Computed values

rock-salt RbCl, +1.5% biaxial strain in the (001) plane by hybrid DFT (HSE06) => theoretical Eg^dir 6.168 eV; vs observed: unstrained RbCl (rocksalt, Fm-3m): band gap = 8.2 eV (80 K, direct, Γ15(3/2)-Γ1 interband threshold, optical absorption)
monoclinic Na3PS2Se2 (No. 9), P1 order by MACE-MPA-0 (machine-learned potential) (remark: doubtful: the cells may differ in a second way, such as a distortion that only some of them made, so their differences needn't come from the stated change) => relative energy E_rel (reference: Fmm2 ordering) -2.998 meV/atom
orthorhombic Sc3Co2Si3 (scandium cobalt silicide) (No. 63) by DFT (PBE) => magnetization M 0.00 μB per atom
orthorhombic Zr-Co-Ag compound Zr2CoAg (No. 38), -1.5% biaxial strain in the (010) plane by DFT (PBE) => maximum distance from Ag to its first-shell neighbors 3.403 Å, strain along the (010) plane normal 2.316 %
tetragonal SrCaTa2O6 (strontium calcium tantalum oxide) (No. 121) by PBE+rVV10L => DOS near EF (about ±0.2 eV) 0.262 states/eV per atom
orthorhombic NiAlF5 (nickel aluminum fluoride) (No. 71) by DFT (LDA) => maximum spin magnetic moment on a single atom 1.705 μ_B
trigonal WSSe (No. 164), +0.75% uniaxial strain along [11-20] by optB88-vdW => lowest optical-branch frequency at the BZ center (negative for an imaginary mode) 23.20 cm^-1
Ca2ZrTiO6 (P4/mmm) by DFT (PBEsol) => G_Hill 96.47 GPa, isotropic Young's modulus in the Voigt–Reuss–Hill (VRH) scheme 244.8 GPa, C11 301.4 GPa, C12 146.8 GPa, C13 85.44 GPa
MoO2Br2, sheet, -0.5% biaxial strain in its plane by DFT (PBE) (remark: doubtful) => shortest Mo–X distance (X in the first shell) 1.735 Å, maximum distance from Mo to its first-shell neighbors 1.756 Å
monoclinic Co2MnMoO8 (cobalt manganese molybdenum oxide) (No. 12) by PBE+U => lattice parameter a 10.09 Å, lattice parameter b 8.946 Å, length of lattice vector c 6.974 Å, lattice parameter β (conventional cell) 110.0 deg
trigonal Zn2SeTe (No. 156) by DFT (PBEsol) => hole effective mass (harmonic mean over directions) 0.205 m_e
orthorhombic Si2GeO6 (No. 21) by DFT (PBEsol) => theoretical Eg^dir 4.653 eV
gamma-InSe (R3m), +0.5% biaxial strain in the (0001) plane by PET-MAD-S 1.6+D3(BJ) (machine-learned potential) => volume 29.4 Å³/atom
tetragonal Ag2Te (silver telluride) (No. 139) by DFT (PBE) (remark: doubtful: it includes the strain energy of another functional's geometry) => energy relative to the P21/c phase 36.10 meV/atom
tetragonal Co-Ru-Sn compound CoRuSn4 (No. 123) by RPBE => volume 21.6 Å³/atom
rhombohedral C (No. 166), -0.5% uniaxial strain along [1-100] by vdW-DF2 => volume 9.2 Å³/atom; vs observed: unstrained C (Fd-3m): volume = 5.67 Å³/atom (diffraction)